ε-Cu3Sn (Cmcm): calculated and measured properties

Volume. Calculations give 14.37 Å³/atom with hybrid DFT (HSE06), 14.03 Å³/atom with DFT (r2SCAN), 14.6 Å³/atom with DFT-PBE, 14.69 Å³/atom with optB88-vdW, 13.83 Å³/atom with PBE+D3, 13.83 Å³/atom with OFR2, 14.96 Å³/atom with revPBE, 14.48 Å³/atom with PET-OMat (a learned potential that was trained on PBE), at its own relaxed structure and not DFT's, 13.69 Å³/atom with r2SCAN+D3, 14.3 Å³/atom with vdW-DF3-opt2, 13.82 Å³/atom with DFT-PBEsol, 14 Å³/atom with vdW-DF-cx, 14.33 Å³/atom with PBE0 and 13.34 Å³/atom with DFT (LDA). Measurements give 14.27 Å³/atom (293 K, diffraction), 14.29 Å³/atom (293 K, diffraction) and 14.29 Å³/atom (293 K, diffraction).